DFT results

Experimentally, LiAsO3 (R-3) has a volume of 9.48 Å³/atom (diffraction). Within r2SCAN, ilmenite-type lithium metaarsenate is found to have an average volume per atom of 9.5 Å^3/atom.
Within r2SCAN+rVV10, CdSnSbP (#9) is found to have an average volume per atom of 29.4 Å^3/atom.
When Ti2O3 (R-3c) is measured, the volume is 10.53 Å³/atom (diffraction). corundum-type Ti2O3 (R-3c) was studied in r2SCAN, where its average volume per atom equals 10.3 Å^3/atom.
Within r2SCAN+U, YMn7O12 (Im-3) is found to have an average volume per atom of 10.3 Å^3/atom.
TiGeSi (Cmcm) was studied in r2SCAN, where its average volume per atom equals 15.2 Å^3/atom.
MgSnN2 (magnesium tin nitride) (#122) was studied in r2SCAN, where its average volume per atom equals 13.9 Å^3/atom.
Within r2SCAN, cesium beryllium oxide (Cs2BeO2) (#14) is found to have an average volume per atom of 22.2 Å^3/atom.
barium titanium nitride (BaTiN2) (#129) was studied in r2SCAN, where its average volume per atom equals 16.0 Å^3/atom.
Within r2SCAN, the La-Zn-Sn compound LaZnSn (#194) is found to have an average volume per atom of 26.3 Å^3/atom.
copper gallium aluminum telluride (Cu2GaAlTe4) (#82) was studied in r2SCAN, where its average volume per atom equals 27.4 Å^3/atom.
In experiments on Mg2P2O7 (C2/m), the volume is 10.69 Å³/atom (diffraction). Within r2SCAN, beta-magnesium diphosphate (#12) is found to have an average volume per atom of 10.7 Å^3/atom.
Within r2SCAN, the Ba-Ga compound Ba3Ga4 (#71) is found to have an average volume per atom of 32.7 Å^3/atom.
titanium indium antimonide (Ti5In2Sb) (#69) was studied in r2SCAN+rVV10, where its average volume per atom equals 18.8 Å^3/atom.
rubidium indium antimonide (Rb3In2Sb3) (#63) was studied in r2SCAN+rVV10, where its average volume per atom equals 36.6 Å^3/atom.
Within r2SCAN, yttrium cobalt aluminum germanide (Y2CoAl4Ge2) (#139) is found to have an average volume per atom of 18.3 Å^3/atom.
mercury arsenide (HgAs2) (#164) was studied in r2SCAN, where its average volume per atom equals 28.4 Å^3/atom.
In experiments on Fe3Pt (Pm-3m), the volume is 14.49 Å³/atom (diffraction). the Fe-Pt compound Fe3Pt (#225) was studied in r2SCAN, where its average volume per atom equals 13.0 Å^3/atom.
Mg3GaN (Pm-3m) was studied in r2SCAN, where its average volume per atom equals 15.4 Å^3/atom.
Within r2SCAN, Ag2CdGeTe4 (I-4) is found to have an average volume per atom of 32.2 Å^3/atom.
Mg2Co5GeB2 (#127) was studied in r2SCAN, where its average volume per atom equals 10.5 Å^3/atom.
Within r2SCAN, Al2SiS (#122) is found to have an average volume per atom of 21.6 Å^3/atom.
Within r2SCAN+U, V3O6(AsO4) (#115) is found to have an average volume per atom of 12.8 Å^3/atom.
Mg7Sn (P-6m2) was studied in r2SCAN, where its average volume per atom equals 22.6 Å^3/atom.
TiFe5 (P-3m1) was studied in r2SCAN, where its average volume per atom equals 12.2 Å^3/atom.
ordered CdSe0.75S0.25 (#31) was studied in r2SCAN+rVV10, where its average volume per atom equals 27.5 Å^3/atom.
Measurements on Bi7Ta3O18 (P1) find a volume of 14.47 Å³/atom (293 K, diffraction). Bi7Ta3O18 (P1) was studied in r2SCAN, where its average volume per atom equals 14.7 Å^3/atom.
Within r2SCAN, Ga2SbP (I-42d) is found to have an average volume per atom of 24.1 Å^3/atom.
titanium nickel germanide (TiNiGe) (#62) was studied in r2SCAN, where its average volume per atom equals 13.7 Å^3/atom.
CuHgSe2 (I-42d) was studied in r2SCAN, where its average volume per atom equals 24.3 Å^3/atom.
When InP (F-43m) is measured, the volume is 25.27 Å³/atom (diffraction). Within r2SCAN+rVV10, zinc-blende indium(III) phosphide (#216) is found to have an average volume per atom of 25.5 Å^3/atom.
Within r2SCAN0, CaHfO3 (calcium hafnate) (#161) is found to have an average volume per atom of 12.9 Å^3/atom.
Within r2SCAN, Ag4HfTe4 (I-42m) is found to have an average volume per atom of 30.4 Å^3/atom.